Calculated properties

crystal & symmetry & experiment & functional & E$_{form}$ [eV/atom] \\
\hline
NbVTe$_{2}$Cl$_{6}$O$_{2}$F$_{8}$ & Pm & - & r2SCAN+rVV10 & -2.10 \\
mercury(II) sulfide & C2/c & HgS (α (cinnabar), P3121): formation enthalpy -58.2 kJ/mol (298 K) & DFT (r2SCAN) & -0.22 \\
beryllium silicon nitride & P-42c & - & DFT (r2SCAN) & -1.39 \\
LiCaN & Pna21 & LiCaN (Pnma): formation enthalpy -217 kJ/mol (powder, high-temperature oxide melt drop solution calorimetry) & DFT (r2SCAN) & -0.74 \\
Cu$_{2}$MgSiSeS$_{3}$ & Cm & - & hybrid DFT (HSE06) & -0.81 \\
gallium antimonate & P-42$_{1}$m & - & DFT (r2SCAN) & -1.80 \\
Na$_{2}$Al$_{4}$O$_{7}$ & P-3 & - & DFT (r2SCAN) & -2.96 \\
CaGa2Ge2As2 & R-3m & - & r2SCAN+rVV10 & -0.56 \\